First-principles data

Calculations on CrB-type ScSi (under an applied pressure of 7.5 GPa) with PET-OMat-S (machine-learned potential) yield an average volume per atom of 17 Å3/atom.
With MACE-MPA-0 (machine-learned potential), we obtain for V₃N in P6₃22 (lattice fixed to that of Co₃N) (remark: without LO-TO splitting) a highest Γ-point phonon frequency of 802 cm^-1.
Calculations on ScIrRhSi2 in I-4m2 with DFT-r2SCAN yield a formation energy of -1.1 eV per atom.
With vdW-DF-cx, we obtain for Mg2Sc2Co in I4/mmm a density of states N(E) averaged over approximately EF ± 0.4 eV of 0.643 states/eV per atom, a spin polarisation in the vicinity of the Fermi level of -0.75 % and a maximum local spin moment of 0.778 Bohr magnetons.
Calculations on Sn₂Au₂Ba in I4/mmm with PET-OMAD-S (machine-learned potential) yield a frequency of the lowest Γ-point optical mode (negative values denote imaginary frequencies) of 52.08 cm^-1.
Calculations on zinc-blende AlSb (shear strain of +1.5% between the [110] and [001] directions) with GW (G₀W₀@r2SCAN) yield a computed min. direct gap of 2.462 eV. Measurements on unstrained AlSb (F-43m) find a smallest direct gap of 2.3 eV.
With DFT-r2SCAN, we obtain for Zn₃Zr₂Si in Pmm2 (lattice fixed to that of Zr₂Zn₃Ga) a frequency of the lowest Γ-point optical mode (negative values denote imaginary frequencies) of 94.36 cm^-1.
With optPBE-vdW, we obtain for Ba₂HFCl₂ in P4̄m2 a frequency of the lowest Γ-point optical mode (negative values denote imaginary frequencies) of 78.16 cm^-1.
With DFT (LDA), we obtain for CaH₂ in P4₂/mnm a relative energy E_rel (reference: Pnma structure) of 185.9 meV per atom.
With PET-MAD-S 1.6 (machine-learned potential), we obtain for ZnSc2GeN4 in Pm a GH of 53.84 GPa, a Young's modulus (Voigt–Reuss–Hill average) of 143.0 GPa, a νH of 0.328, a longitudinal acoustic velocity (polycrystalline average) of 6.794 km/s, a S-wave velocity of the polycrystalline material of 3.438 km/s and a Debye temperature from elastic wave velocities of 488.8 K.
Calculations on ordered AgCl₀.₇₅Br₀.₂₅ in I4̄2m ([001] axis strained by +1.5%, remaining dimensions unchanged) with DFT-PBEsol yield a frequency of the lowest Γ-point optical mode (negative values denote imaginary frequencies) of 20.74 cm^-1.
Calculations on Al8P3As4Sb in Pm with SCAN+rVV10 yield an average volume per atom of 23 Å3/atom.
With PET-OMAD-S (machine-learned potential), we obtain for CuHg2GaSe4 in I-4 a formation energy of -0.3 eV per atom.
Calculations on MgGeP₂O₈ in C2/m (uniaxial strain ∥ [001]: +1%) with DFT-r2SCAN yield an average volume per atom of 11 Å3/atom.
Calculations on Bi₄YLa₃ in Cmmm with DFT-r2SCAN yield a frequency of the lowest Γ-point optical mode (negative values denote imaginary frequencies) of 48.50 cm^-1.
Calculations on TiIr in P4/mmm with DFT-r2SCAN yield an average volume per atom of 15 Å3/atom. In the lab, it shows a volume of 15.21 Å³/atom (diffraction).
Calculations on ordered TaMoS₃.₅Se₀.₅ in P3m1 with rVV10 yield a bulk elastic modulus of 55 GPa.
Calculations on CuPdSb₂ in P3̄m1 with HISS yield an average volume per atom of 20 Å3/atom.
With r2SCAN+D3(BJ), we obtain for ordered Mg₀.₅Hg₀.₅O in R3̄m a hole eff. mass (directional harmonic avg.) of 1.324 m_0.
With PBEsol+DMFT, we obtain for NbTa₂N₃ in P6̄2c a long-time d-shell moment in the paramagnet (maximum over sites) of 0.041 Bohr magnetons, a largest unscreened (instantaneous) d-shell local moment of 1.569 Bohr magnetons and a quasiparticle mass enhancement of 1.025.
With HISS+SOC, we obtain for Ag₂MgSiSe₄ in I4̄2m an average volume per atom of 25 Å3/atom.
With DFT-PBEsol, we obtain for InZrMg₂ in P4/mmm (remark: without LO-TO splitting) a highest Γ-point phonon frequency of 238 cm^-1.
Calculations on LiCsO in P4/nmm with B3PW91 yield a computed min. direct gap of 3.364 eV.
Calculations on BiPO₄ in I4₁/a with DFT-PBEsol yield a computed min. direct gap of 3.696 eV.
Calculations on LiAu₃ in P4/mmm (lattice fixed to that of Au₃Zn) with PET-OMAD-S (machine-learned potential) (remark: without LO-TO splitting) yield a highest Γ-point phonon frequency of 378 cm^-1.
Calculations on ordered In₀.₇₅Ga₀.₂₅Se₀.₅S₀.₅ in R3m with r2SCAN+D3(BJ)-ATM yield an average volume per atom of 27 Å3/atom.
Calculations on InAlP2 in P-4m2 (+1% biaxial strain in the (110) plane) with DFT-r2SCAN yield an elastic strain energy of 1.593 meV per atom and an average of the two in-plane principal stresses (tension taken as positive) of 1.113 GPa.
Calculations on Ir6Zn3ZrAl2 in Immm (-0.75% biaxial strain in the (100) plane) with PET-OMat-S (machine-learned potential) yield a frequency of the lowest Γ-point optical mode (negative values denote imaginary frequencies) of 75.70 cm^-1.
With PET-MAD-S 1.6+D3(BJ) (machine-learned potential), we obtain for Ga₂Te₅ in Cmc2₁ a formation energy of -0.3 eV per atom.
Calculations on Ba2GaBiO6 in Fm-3m with MACE-MPA-0+D3(BJ) (machine-learned potential) yield a GH of 62.75 GPa, a Young's modulus (Voigt–Reuss–Hill average) of 160.8 GPa, an elastic modulus C11 of 189.8 GPa, an elastic modulus C12 of 88.73 GPa, an elastic modulus C44 of 72.51 GPa and a νH of 0.281.
Calculations on Co₆MoTa in P6̄m2 with DFT-r2SCAN yield a density of states N(E) averaged over approximately EF ± 0.2 eV of 0.924 states/eV per atom.
Calculations on HfSnTe4 in P3m1 with rVV10 yield a computed band gap Eg of 0.0 eV.